DFT results

Q: What does r2SCAN+D3(BJ) give for 1T-titanium(IV) selenide [P-3m1] (+3.6% [11-20] uniaxial strain)?
A: The a-axis lattice constant is 3.548 Å, the unit-cell parameter c is 5.973 Å, the mass per unit volume is 5.141 g/cc, the mean nearest-neighbour distance is 2.536 Å, the d<sub>min</sub>(Ti–first shell) is 2.536 Å and the largest Ti–ligand distance in the first coordination shell is 2.567 Å.
Experimentally, unstrained TiSe2 (hexagonal, P-3m1) has a density of 5.26 g/cm³. Experimentally, unstrained TiSe2 (octahedral, P-3m1) has a = 3.535, c = 6.004 Å.

Task: estimate the HSE06 result for Sr<sub>2</sub>SnF<sub>8</sub> [C2/m].
Answer: a-axis lattice constant 10.19 Å, cell length b 7.713 Å, unit-cell parameter c 4.747 Å, mass per unit volume 4.199 g/cc, mean nearest-neighbour distance 2.123 Å and lattice parameter β (conventional cell) 109.1 °

Q: What does r²SCAN give for Ag<sub>2</sub>HgSnS<sub>3</sub>Se [Cm]?
A: The a-axis lattice constant is 8.290 Å, the cell length b is 8.165 Å, the unit-cell parameter c is 7.298 Å, the mass per unit volume is 5.781 g/cc, the mean nearest-neighbour distance is 2.490 Å and the lattice parameter β (conventional cell) is 124.3 °.

Q: What does r²SCAN give for LaIrZn [P-6m2] (+2.4% uniaxial strain along [1-100])?
A: The a-axis lattice constant is 4.384 Å, the unit-cell parameter c is 4.068 Å, the mass per unit volume is 9.980 g/cc, the mean nearest-neighbour distance is 2.709 Å, the d<sub>min</sub>(Ir–first shell) is 2.490 Å and the largest Ir–ligand distance in the first coordination shell is 2.507 Å.

Task: estimate the r²SCAN result for AlB2-type zirconium boride [P6/mmm].
Answer: a-axis lattice constant 3.167 Å, unit-cell parameter c 3.553 Å, mass per unit volume 6.073 g/cc, mean nearest-neighbour distance 2.069 Å, d<sub>min</sub>(Zr–first shell) 2.549 Å and largest Zr–ligand distance in the first coordination shell 2.549 Å
In the lab, it shows a = 3.167 Å (AlB2 type) and a density of 6.09 g/cm³ (X-ray density).

Q: What does r²SCAN give for FePdCu<sub>2</sub> [P4mm]?
A: The a-axis lattice constant is 2.676 Å, the unit-cell parameter c is 7.047 Å, the mass per unit volume is 9.519 g/cc, the mean nearest-neighbour distance is 2.547 Å, the d<sub>min</sub>(Fe–first shell) is 2.562 Å and the largest Fe–ligand distance in the first coordination shell is 2.676 Å.

Q: What does r²SCAN give for GaB<sub>4</sub>P<sub>4</sub>Sb [Imm2]?
A: The a-axis lattice constant is 3.411 Å, the cell length b is 3.415 Å, the unit-cell parameter c is 24.74 Å, the mass per unit volume is 4.132 g/cc, the mean nearest-neighbour distance is 2.064 Å and the d<sub>min</sub>(Sb–first shell) is 2.212 Å.

Task: estimate the r²SCAN result for PNO [I2<sub>1</sub>2<sub>1</sub>2<sub>1</sub>].
Answer: a-axis lattice constant 4.441 Å, cell length b 4.770 Å, unit-cell parameter c 7.015 Å, mass per unit volume 2.725 g/cc, mean nearest-neighbour distance 1.570 Å and d<sub>min</sub>(P–any atom) 1.558 Å

Task: estimate the r²SCAN result for K4IBrCl2F4 [Amm2] (-4.5% biaxial strain in the (001) plane).
Answer: a-axis lattice constant 5.166 Å, cell length b 5.168 Å, unit-cell parameter c 21.15 Å, mass per unit volume 3.000 g/cc, mean nearest-neighbour distance 2.435 Å and d<sub>min</sub>(Cl–first shell) 2.204 Å

Task: estimate the PBEsol result for AlBN<sub>2</sub> [P-4m2].
Answer: a-axis lattice constant 2.793 Å, unit-cell parameter c 8.223 Å, mass per unit volume 3.407 g/cc and mean nearest-neighbour distance 1.711 Å

Task: estimate the r²SCAN result for RuSn<sub>2</sub> [I4/mcm] (biaxially strained by -1% in the (110) plane).
Answer: a-axis lattice constant 6.373 Å, unit-cell parameter c 5.709 Å, mass per unit volume 9.698 g/cc, mean nearest-neighbour distance 2.776 Å, d<sub>min</sub>(Sn–first shell) 2.768 Å and largest Sn–ligand distance in the first coordination shell 3.530 Å
In the lab, unstrained RuSn2 (I4/mcm) shows a = 6.389, c = 5.693 Å (diffraction).

Task: estimate the r²SCAN result for TaCoIr<sub>2</sub> [I-4m2].
Answer: a-axis lattice constant 3.802 Å, unit-cell parameter c 7.739 Å, mass per unit volume 18.54 g/cc and mean nearest-neighbour distance 2.688 Å

Task: estimate the r²SCAN result for Y<sub>2</sub>Cu<sub>2</sub>GeSn [P3m1].
Answer: a-axis lattice constant 4.384 Å, unit-cell parameter c 7.268 Å, mass per unit volume 6.812 g/cc and mean nearest-neighbour distance 2.697 Å

Q: What does HSE06 give for barium carbodiimide [R-3m] (biaxially strained by +0.5% in the (0001) plane)?
A: The a-axis lattice constant is 4.319 Å, the unit-cell parameter c is 15.26 Å, the mass per unit volume is 3.584 g/cc, the mean nearest-neighbour distance is 1.627 Å, the d<sub>min</sub>(C–first shell) is 1.230 Å and the largest C–ligand distance in the first coordination shell is 1.230 Å.
Experimentally, unstrained BaCN2 (orthorhombic, Pn21a or Pnma) has a density of 3.11 g/cm³ (single crystal, X-ray density, X-ray diffraction).

Task: estimate the r²SCAN result for Ta<sub>3</sub>NbRh<sub>4</sub>In<sub>2</sub> [Amm2] (biaxially strained by -0.8% in the (010) plane).
Answer: a-axis lattice constant 4.417 Å, cell length b 4.490 Å, unit-cell parameter c 16.91 Å, mass per unit volume 12.64 g/cc, mean nearest-neighbour distance 2.695 Å and d<sub>min</sub>(Nb–first shell) 2.654 Å

Task: estimate the r²SCAN result for TaAl<sub>2</sub> [P6<sub>2</sub>22] (pressurized to 10 GPa).
Answer: a-axis lattice constant 4.873 Å, unit-cell parameter c 6.816 Å, mass per unit volume 8.350 g/cc, mean nearest-neighbour distance 2.664 Å and mean Al-site bond distance (CN = 10) 2.759 Å

Task: estimate the r²SCAN result for MgHgC4N4S4 [I-4].
Answer: a-axis lattice constant 11.35 Å, mass per unit volume 2.663 g/cc and mean nearest-neighbour distance 1.465 Å

Q: What does HSE06 give for wolframite-type nickel(II) molybdate (biaxially strained by -2% in the (010) plane) (remark: not the ground state)?
A: The a-axis lattice constant is 4.512 Å, the cell length b is 5.803 Å, the unit-cell parameter c is 4.752 Å, the mass per unit volume is 5.837 g/cc, the mean nearest-neighbour distance is 1.835 Å and the d<sub>min</sub>(Ni–first shell) is 1.997 Å.

Task: estimate the HSE06 result for MgTlO<sub>6</sub>I [P312] (pressurized to 8 GPa).
Answer: a-axis lattice constant 5.096 Å, unit-cell parameter c 4.567 Å, mass per unit volume 7.300 g/cc, mean nearest-neighbour distance 1.915 Å, d<sub>min</sub>(O–first shell) 1.857 Å and largest O–ligand distance in the first coordination shell 2.009 Å

Q: What does PBEsol give for SrVNiAs<sub>2</sub> [I-4m2]?
A: The a-axis lattice constant is 3.933 Å, the unit-cell parameter c is 12.22 Å, the mass per unit volume is 6.099 g/cc and the mean nearest-neighbour distance is 2.564 Å.

Q: What does r²SCAN give for MgAuAl [F-43m]?
A: The a-axis lattice constant is 6.190 Å, the mass per unit volume is 6.951 g/cc, the mean nearest-neighbour distance is 2.680 Å and the mean separation ⟨d⟩ between aluminum and its 4 closest neighbors is 2.680 Å.

Q: What does r²SCAN give for Ga<sub>2</sub>AlN<sub>2</sub>P [P3m1] (biaxially strained by -2% in the (11-20) plane)?
A: The a-axis lattice constant is 3.322 Å, the unit-cell parameter c is 8.287 Å, the mass per unit volume is 4.650 g/cc, the mean nearest-neighbour distance is 1.990 Å, the d<sub>min</sub>(Ga–first shell) is 1.932 Å and the largest Ga–ligand distance in the first coordination shell is 2.019 Å.

Task: estimate the r²SCAN result for Sc<sub>9</sub>Hf<sub>2</sub>Zr [Immm] (-2.25% [010] uniaxial strain).
Answer: a-axis lattice constant 4.640 Å, cell length b 8.837 Å, unit-cell parameter c 13.93 Å, mass per unit volume 4.960 g/cc, mean nearest-neighbour distance 3.195 Å and d<sub>min</sub>(Hf–first shell) 3.199 Å

Task: estimate the r²SCAN result for 2H-zinc(II) sulfide.
Answer: a-axis lattice constant 3.804 Å, unit-cell parameter c 6.246 Å, mass per unit volume 4.134 g/cc, mean nearest-neighbour distance 2.333 Å, d<sub>min</sub>(S–first shell) 2.333 Å and largest S–ligand distance in the first coordination shell 2.335 Å
Experimentally, ZnS (P63mc) has a = 3.82, c = 6.26 Å (wurtzite 2H, synthetic) and a density of 4.089 g/cm³ (wurtzite 2H, X-ray density).

Task: estimate the HSE06 result for KLiMgO<sub>2</sub> [C2/m].
Answer: a-axis lattice constant 10.82 Å, cell length b 3.352 Å, unit-cell parameter c 8.276 Å, mass per unit volume 2.613 g/cc, mean nearest-neighbour distance 2.129 Å and lattice parameter β (conventional cell) 119.9 °

Task: estimate the r²SCAN result for Mg<sub>2</sub>CdZnTe<sub>4</sub> [Cm] (-0.75% [010] uniaxial strain).
Answer: a-axis lattice constant 16.81 Å, cell length b 4.486 Å, unit-cell parameter c 7.855 Å, mass per unit volume 4.672 g/cc, mean nearest-neighbour distance 2.729 Å and d<sub>min</sub>(Te–first shell) 2.672 Å

Task: estimate the r²SCAN result for ScAl<sub>2</sub>CNO [R-3m] (-3% [11-20] uniaxial strain).
Answer: a-axis lattice constant 3.214 Å, unit-cell parameter c 44.87 Å, mass per unit volume 3.562 g/cc, mean nearest-neighbour distance 1.958 Å, d<sub>min</sub>(O–first shell) 1.858 Å and largest O–ligand distance in the first coordination shell 1.858 Å

Q: What does r²SCAN give for BaAu<sub>2</sub>GeTe<sub>4</sub> [I222]?
A: The a-axis lattice constant is 7.246 Å, the cell length b is 8.487 Å, the unit-cell parameter c is 8.887 Å, the mass per unit volume is 6.771 g/cc and the mean nearest-neighbour distance is 2.740 Å.

Task: estimate the r²SCAN result for Al3PAs2 [Imm2].
Answer: a-axis lattice constant 3.967 Å, cell length b 11.89 Å, unit-cell parameter c 5.604 Å, mass per unit volume 3.288 g/cc, mean nearest-neighbour distance 2.401 Å and d<sub>min</sub>(Al–first shell) 2.373 Å

Q: What does PBEsol give for palladium diselenide [Pa-3]?
A: The a-axis lattice constant is 6.152 Å, the mass per unit volume is 7.542 g/cc, the mean nearest-neighbour distance is 2.489 Å and the largest Se–ligand distance in the first coordination shell is 2.572 Å.
In the lab, PdSe2 (distorted pyrite-type orthorhombic, Pbca) shows a density of 6.77 g/cm³.

Q: What does r²SCAN give for MgLaScIn [F-43m]?
A: The a-axis lattice constant is 7.525 Å, the mass per unit volume is 5.035 g/cc and the mean nearest-neighbour distance is 3.258 Å.

Q: What does r²SCAN give for Ga<sub>3</sub>BP<sub>4</sub> [R3m] (+2% [0001] uniaxial strain)?
A: The a-axis lattice constant is 3.692 Å, the unit-cell parameter c is 37.28 Å, the mass per unit volume is 3.892 g/cc, the mean nearest-neighbour distance is 2.218 Å, the d<sub>min</sub>(Ga–first shell) is 2.312 Å and the largest Ga–ligand distance in the first coordination shell is 2.386 Å.